| crystal | symmetry | theory | remark | calculated band gap [eV] | lab value |
|---|---|---|---|---|---|
| PbWF5 | #15 | r2SCAN+U | - | 2.9 | - |
| HgCdS2 | #11 | hybrid DFT (HSE06) | - | 1.4 | - |
| MnIrAsO6 | #163 | hybrid DFT (HSE06) | - | 0.6 | - |
| K3Ac3HfS8 | #166 | r2SCAN+rVV10 | - | 2.6 | - |
| GdYH2I4 | #187 | hybrid DFT (HSE06) | - | 3.7 | - |
| NbOCl3 (niobium(V) oxychloride) | #136 | hybrid DFT (HSE06) | - | 3.5 | - |
| Na2LaNdSe4 | #10 | hybrid DFT (HSE06) | 4f levels left out | 2.6 | - |
| La4Te3 | #12 | hybrid DFT (HSE06) | - | 0.0 | - |
| C14H18BrNO3 | #2 | hybrid DFT (HSE06) | - | 3.5 | - |
| Nb3W5 | #229 | DFT (r2SCAN) | - | 0.0 | - |
| AuSe4S2Br2 | #2 | hybrid DFT (HSE06) | - | 1.0 | - |
| K2NaPuF8 | I4/mmm | hybrid DFT (HSE06) | - | 3.7 | - |
| OsOF5 (osmium oxypentafluoride) | #62 | hybrid DFT (HSE06) | - | 2.8 | - |
| Rb2ThSnTe4 | P2/m | hybrid DFT (HSE06) | - | 1.4 | - |
| C11H12N2O | P21 | r2SCAN+rVV10 | - | 3.6 | - |
| Cs2CuMnS4 | #70 | hybrid DFT (HSE06) | - | 0.8 | - |
| alpha-quartz-type beryllium fluoride | - | hybrid DFT (HSE06) | - | 10.9 | - |
| Fe3Rh | #123 | DFT (r2SCAN) | - | 0.0 | - |
| Ti2As | #62 | DFT (r2SCAN) | - | 0.0 | - |
| LaRu2CP | #63 | hybrid DFT (HSE06) | - | 0.0 | - |
| Ca2Pt3Al | #166 | DFT (r2SCAN) | - | 0.0 | - |
| CsK2AsF6 | #14 | hybrid DFT (HSE06) | - | 5.8 | - |
| MgInGaO4 | #160 | hybrid DFT (HSE06) | - | 3.8 | - |
| CdTcO4Cl | #12 | hybrid DFT (HSE06) | - | 3.5 | - |
| Ca2GaNbO6 | P21/c | hybrid DFT (HSE06) | - | 5.4 | - |
| CsRb2V3F12 | P-1 | hybrid DFT (HSE06) | - | 3.3 | - |
| Nb2SiTe4 | #10 | hybrid DFT (HSE06) | - | 0.0 | Nb2SiTe4 (monoclinic layered, P21/c): band gap 0.3 eV (single crystal, 77 K, ARPES) |
| Sr2MgNi16 | #160 | DFT (r2SCAN) | - | 0.0 | - |
| AgSnO(PO4) | C2/c | hybrid DFT (HSE06) | - | 3.2 | - |
| Ag3(AsF6)F6 | #2 | hybrid DFT (HSE06) | - | 1.6 | - |
| Li2Cr2PaO7 | #8 | hybrid DFT (HSE06) | - | 1.6 | - |
| FrNiTiOF5 | #74 | hybrid DFT (HSE06) | - | 4.6 | - |